DFT results

Q: What does optB88-vdW give for LiCuIn2Te4 (#82) (+3% equibiaxial strain in (001), other strain components zero)?
A: The electron effective mass is 0.08 m_e.

Q: What does DFT-PBE give for NaCuO (#139) ((100) biaxial strain, ε = -4.5%)?
A: The unit-cell parameter c is 4.533 Å, the mass density is 3.826 g/cm³, the average nearest-neighbor distance is 1.992 Å, the minimum first-shell distance around Cu is 1.844 Å, the maximum distance from Cu to its first-shell neighbors is 1.848 Å and the strain perpendicular to the (100) plane is 3.760 %.
In experiments on unstrained NaCuO (I4/mmm), a = 8.87, c = 4.67 Å (diffraction).

Task: estimate the RPBE result for AlBiFe2O6 (R3).
Answer: volume per atom 11.6 Å³ per atom

Task: estimate the DFT-PBEsol result for AgP2 (#14) ((001) biaxial strain, ε = -2%).
Answer: maximum distance from Ag to its first-shell neighbors 2.763 Å and strain perpendicular to the (001) plane 2.402 %